Simulation summary

Within r2SCAN meta-GGA, ScCoSn (Pnma) is found to have a magnetic moment of 0.00 μB/atom.
Within r2SCAN+U, NiVO$_3$ (#9) is found to have a magnetic moment of 0.00 μB/atom.
Within r2SCAN+rVV10, H$_{22}$Si$_{12}$C$_4$O$_{21}$ (#146) is found to have a magnetic moment of 0.00 μB/atom.
Gd$_2$RhPt (#225) was studied in r2SCAN meta-GGA, where its magnetic moment equals 3.57 μB/atom.
Sc5Ni4Sb5 (I-4) was studied in DFT (PBE), where its magnetic moment equals 0.00 μB/atom.
Within DFT (PBE), BaPd$_5$ (#191) is found to have a magnetic moment of 0.00 μB/atom.
Within r2SCAN meta-GGA, SiO$_2$N (#146) is found to have a magnetic moment of 0.00 μB/atom.
Within r2SCAN+rVV10, PbGePo$_2$ (#160) is found to have a magnetic moment of 0.00 μB/atom.
Experiment gives Li2CuO2 (Immm) a saturation moment per atom of 0.198 μB (single crystal, in a saturating field, 1.45 K, pulsed-field magnetization to 60 T). Within HSE06 hybrid DFT, Li$_2$CuO$_2$ (lithium cuprate) (#71) is found to have a magnetic moment of 0.00 μB/atom.
FrFeSn$_2$O$_6$ (#2) was studied in r2SCAN+U, where its magnetic moment equals 0.00 μB/atom.
NiCoAl2O6 (R3) was studied in r2SCAN+U, where its magnetic moment equals 0.30 μB/atom.
Within r2SCAN+D4, Sb$_2$OCl$_8$ (#1) is found to have a magnetic moment of 0.00 μB/atom.
EuMg$_2$H$_6$ (#123) was studied in r2SCAN meta-GGA (remark: the magnetic order is undecided), where its magnetic moment equals 0.78 μB/atom.
CsFeCrTe$_2$ (#119) was studied in r2SCAN+rVV10 (remark: the magnetic order is undecided), where its magnetic moment equals 0.20 μB/atom.
K$_{11}$Nb$_{11}$V$_6$O$_{48}$ (#164) was studied in r2SCAN+rVV10, where its magnetic moment equals 0.00 μB/atom.
CsCl-type SmTl was studied in DFT (PBE) (remark: 4f moments left out), where its magnetic moment equals 0.00 μB/atom.
Within DFT (PBE), LiBaInSb2 (P2/m) is found to have a magnetic moment of 0.00 μB/atom.
CsAuTe (Pmma) was studied in r2SCAN meta-GGA, where its magnetic moment equals 0.00 μB/atom.
Pb$_2$SiO$_4$ (lead orthosilicate) (#4) was studied in DFT (PBE), where its magnetic moment equals 0.00 μB/atom.
LiVI3 (R3c) was studied in r2SCAN+rVV10, where its magnetic moment equals 0.60 μB/atom.
Within HSE06 hybrid DFT, BaHf(BO$_3$)$_2$ (#167) is found to have a magnetic moment of 0.00 μB/atom.
Within r2SCAN+U+rVV10, Cs3Mo2Cl9 (P-3m1) is found to have a magnetic moment of 0.00 μB/atom.
BaSO3 (P21/m) was studied in r2SCAN+rVV10, where its magnetic moment equals 0.00 μB/atom.
LiSr$_2$TcO$_6$ (#87) was studied in DFT (PBE), where its magnetic moment equals 0.00 μB/atom.
Within r2SCAN meta-GGA, hexagonal Na3Sb (P63/mmc) is found to have a magnetic moment of 0.00 μB/atom.
RbZnAuSe2 (Cmme) was studied in HSEsol, where its magnetic moment equals 0.00 μB/atom.
TmMgAg2Al2 (C2221) was studied in r2SCAN meta-GGA (remark: 4f moments left out), where its magnetic moment equals 0.00 μB/atom.
La$_2$Cr$_3$Au$_9$ (#115) was studied in DFT (PBE), where its magnetic moment equals 0.29 μB/atom.
NaVF3 (Pnma) was studied in DFT (PBE), where its magnetic moment equals 0.00 μB/atom.
Rb$_2$Cr$_3$O$_6$ (#162) was studied in r2SCAN+U (remark: the magnetic order is undecided), where its magnetic moment equals 0.73 μB/atom.
Measurements on NiMn2O4 (phase not stated) find a saturation moment per atom of 0.05 μB (4.2 K, cation distribution parameter y = 0.74). NiMn2O4 (P4122) was studied in HSE06 hybrid DFT, where its magnetic moment equals 0.86 μB/atom.
Within r2SCAN+U+rVV10, CoThI$_6$ (#146) is found to have a magnetic moment of 0.00 μB/atom.